First-principles data

compound  space group  case  method  remark  result  experiment
RbNaGe2O3  R32, #155  -  r2SCAN meta-GGA  -  volume per atom 19 Å3/atom  -
Hf-containing Σ = 5 (310) CSL boundary in Cu  -  -  Ours   (PBE)  -  interfacial energy of the grain boundary -0.244 J m⁻²; solute segregation energy -1.47 eV per solute; embrittlement energy -1.34 eV per solute; weakest-bound solute segregation energy -1.47 eV  -
(100) Pb4Sc16O19F18 surface  C2, #5  -  DD-RSH-CAM, with the vacuum from r2SCAN+rVV10  -  ionization energy (IE) calculated with the DD-RSH-CAM hybrid functional 5.70 eV; electron affinity χ calculated with DD-RSH-CAM 1.11 eV  -
KBa4B3N6  R-3m, #166  site: Ba2  an estimate of the light of Eu²⁺ (r2SCAN+U ΔSCF and a learned potential's force constants)  -  estimated ΔE_Stokes(Eu²⁺) 0.39 eV; est. emission FWHM (Eu²⁺, 300 K) 254 meV  -
2H-SnS2  P-3m1  -  HSE06+D3  -  calculated E_g (direct) 2.84 eV; calculated density 4.65 g cm⁻³; energy relative to competing phases -82 meV per atom  smallest direct gap = 2.88 eV (optical measurement), density = 4.5 g/cm³ (hexagonal)
Ba2Y4Rh11  P-3m1, #164  -  GGA-PBE  -  calculated density 8.48 g cm⁻³; energy relative to competing phases 19 meV per atom; cohesive energy E_c 5.45 eV/atom; electronic density of states at the Fermi level N(E_F) 0.65 per eV per atom  -
(001) CsIr2B2 surface  I4/mmm, #139  -  r2SCAN meta-GGA  -  specific surface energy 0.3 J m⁻²  -
MgAl2S4  I-4  -  r2SCAN, with faces that PET-OMat relaxed and DFT didn't  -  formation energy of a 5 nm nanoparticle (slabs relaxed with an MLIP only) -1.291 eV/atom  -
Ni2RuZnGa2  P-3m1, #164  -  r2SCAN meta-GGA  -  ΔE_f -0.3 eV/atom  -
sodalite-type Cd4Al6O12Te  -  -  r2SCAN meta-GGA  -  volume per atom 16 Å3/atom  -
ZrW2  Fd-3m  (110) surface  r2SCAN meta-GGA  -  specific surface energy 3.2 J m⁻²  -
Li2ZnCl4  Cmmm, #65  -  DD-RSH-CAM with spin-orbit coupling  -  calculated band gap 8.0 eV  -
(001) LiNb3O4 surface  P-4m2, #115  -  r2SCAN meta-GGA  -  specific surface energy 1.3 J m⁻²  -
Cu3Ga2Al3  R3m, #160  -  r2SCAN meta-GGA  -  modulus of rigidity 63 GPa; elastic modulus (E) 158 GPa  -
4H-SiC, doped with 10^17.7 cm⁻³ Al, grown at 1800 °C with anion share 0  -  -  Ours   (r2SCAN)  -  base-10 logarithm of the hole concentration per cm³ 17.24; log₁₀ of the concentration of compensating charges in cm⁻³ 13.45; log10 of the solubility limit in cm⁻³ 20.08; supersaturation in energy terms -1.53 eV  -
BaIr2Si2  I4/mmm, #139  -  r2SCAN meta-GGA  -  volume per atom 21 Å3/atom  -
cubic Laves phase ThMg2  -  -  r2SCAN meta-GGA  -  net magnetization 0.0 Bohr magnetons per atom  -
RbLuSe2  R-3m, #166  -  DD-r2SCANH with spin-orbit coupling  -  excess of the smallest direct bandgap over the fundamental bandgap at the DD-r2SCANH level 0.85 eV  -
Gd3Y2Pt2Pb  I-42m, #121  interstitial hydrogen  r2SCAN meta-GGA  -  E_b of one added H atom 1.21 eV; effective volume of one added hydrogen atom -1.7 Å^3; change in total magnetization of the cell upon insertion of one H atom -1.51 μB  -
CaLa2Se4  I-42d, #122  -  r2SCAN meta-GGA  -  ΔE_f -2.3 eV/atom  -
RbSr4Ge5  Cmcm, #63  -  GGA-PBE  -  calculated density 4.30 g cm⁻³; energy relative to competing phases 24 meV per atom; cohesive energy E_c 3.10 eV/atom; electronic density of states at the Fermi level N(E_F) 0.35 per eV per atom  -
ZrVGe  I4/mmm, #139  -  r2SCAN meta-GGA  -  maximum local moment m_max 1.26 μB; magnetization 0.00 T; abs(P(E_F)) 0.0 %; FM stabilisation energy against the most favourable competing order -48 meV per magnetic atom  -
KNaSO4  P3m1, #156  -  r2SCAN meta-GGA  -  ΔE_f -2.0 eV/atom  -
Cu2Zn4Si2O9  Cmc2_1, #36  -  r2SCAN meta-GGA  -  net magnetization 0.0 Bohr magnetons per atom  -
Th2Hg  I4/mcm  (110) surface  GGA-PBE  -  specific surface energy 1.2 J m⁻²  -
skutterudite RhAs3  -  -  r2SCAN+rVV10  -  volume per atom 19 Å3/atom  volume = 18.86 Å³/atom (diffraction)
Cl|Ge1Si2Ge2|H at −1% strain with 10.5×10¹² electrons per cm²  -  -  r2SCAN meta-GGA  -  gate electrode voltage -0.0862 V; capacitance-equivalent thickness (CET) 1.62 nm  -
Al2O3: α-Al2O3 with 1 C and 1 H added, and 1 Al and 2 O removed, in charge state +2, structure f322ee  -  -  Ours   (PBEsol)  -  net change in energy since the start -1.10 eV  -
(110) B2 AgCd surface  -  -  RPBE  relaxed again to a volume 9% larger than its try's  energy of sulfur adsorption with the revised Perdew–Burke–Ernzerhof (RPBE) functional -0.46 eV  -
CsOs2P2  I4/mmm, #139  -  GGA-PBE  -  net magnetization 0.0 Bohr magnetons per atom  -
LaCoSi  P4/nmm, #129  spin-unpolarized  GGA-PBE  -  calculated density 6.20 g cm⁻³; cohesive energy E_c 5.28 eV/atom; electronic density of states at the Fermi level N(E_F) 0.65 per eV per atom  -
InAs with 47% GaAs, doped with 10^18.55 cm⁻³ Cd, grown at 800 °C with anion share 0.2 and 10^−1 bar of hydrogen, annealed at 400 °C  -  -  HSE (33% exact exchange) with PBEsol spin-orbit shift  -  acceptor ionization energy 0.0262 eV  -